DFT results

Within r2SCAN meta-GGA, HgZn3 (P63/mmc) is found to have an atomic volume of 17.2 Å^3/atom.
Measurements on Cs2NaBiCl6 (Fm-3m) find a volume of 31.87 Å³/atom (298 K, diffraction). Within r2SCAN+rVV10, Cs2NaBiCl6 (Fm-3m) is found to have an atomic volume of 31.2 Å^3/atom.
PaFeSb (F4̄3m) was studied in r2SCAN meta-GGA, where its atomic volume equals 21.3 Å^3/atom.
TlLaCdSe₃ (R3m) was studied in r2SCAN meta-GGA, where its atomic volume equals 31.3 Å^3/atom.
When LuB2 (P6/mmm) is measured, the volume is 11.26 Å³/atom (diffraction). Within r2SCAN meta-GGA, AlB2-type lutetium diboride is found to have an atomic volume of 11.2 Å^3/atom.
LaOsGe₃ (I4mm) was studied in r2SCAN meta-GGA, where its atomic volume equals 20.2 Å^3/atom.
Within HSE06+D3, scheelite-type calcium selenate is found to have an atomic volume of 12.1 Å^3/atom.
Tc₃C (R3̄m) was studied in r2SCAN meta-GGA, where its atomic volume equals 12.1 Å^3/atom.